We ran hybrid DFT (HSE06) on rhombohedral LaBe2H7 [R-3, No. 148] and found that its computed band gap is 4.00 eV. When monoclinic LiMn2Cl6 [C2/c, No. 15] is calculated with r²SCAN+U, the computed band gap is 0.00 eV. We ran r²SCAN+rVV10 on triclinic CuWO4 and found that its computed band gap is 1.07 eV. As measured, it has a band gap of 2.3 eV (triclinic, wolframite-related, 300 K, optical absorption). When cubic BaSrDyNbO6 [F-43m, No. 216] is calculated with hybrid DFT (HSE06) (remark: 4f levels left out), the computed band gap is 4.55 eV. When tetragonal K2MoF5 [P4/mmm, No. 123] is calculated with r²SCAN+U, the computed band gap is 3.98 eV. When cubic Ba3Zr2Os2O12 [Pn-3m, No. 224] is calculated with hybrid DFT (HSE06), the computed band gap is 1.36 eV. We ran hybrid DFT (HSE06) on tetragonal Bi2AcO4I [P4/mmm, No. 123] and found that its computed band gap is 1.97 eV. We ran DFT (PBE) on orthorhombic SrSn4 [Cmcm, No. 63] and found that its computed band gap is 0.00 eV. Experimentally, SrSn4 (Cmcm) has a band gap of 0 eV (a metal, no gap). We ran DFT (PBE) on BaCd2As2 [Pnma] and found that its computed band gap is 0.00 eV. Experiment gives BaCd2As2 (CaAl2Si2-type trigonal, P-3m1) a band gap of 0.4 eV (ceramic, four-probe electrical resistivity versus temperature). We ran hybrid DFT (HSE06) on trigonal CaTa2O6 [P-31m, No. 162] and found that its computed band gap is 5.85 eV. Experiment gives CaTa2O6 (phase not stated) a band gap of 4.0 eV. We ran DFT (r2SCAN) on tetragonal BaVS3 [P4/mmm, No. 123] and found that its computed band gap is 0.00 eV. When monoclinic KCu3Se2 [C2/m, No. 12] is calculated with DFT (r2SCAN), the computed band gap is 0.39 eV. We ran hybrid DFT (HSE06) on triclinic K2S2O7 [P1, No. 1] and found that its computed band gap is 7.30 eV. We ran hybrid DFT (HSE06) on tetragonal La6Mn4P4O7 [P-4m2, No. 115] and found that its computed band gap is 1.73 eV. We ran r²SCAN+U on Be2Ni3F13 [P-1] and found that its computed band gap is 0.50 eV. We ran rev-vdW-DF2 on tetragonal ScOCl [P4/nmm, No. 129] and found that its computed band gap is 3.88 eV.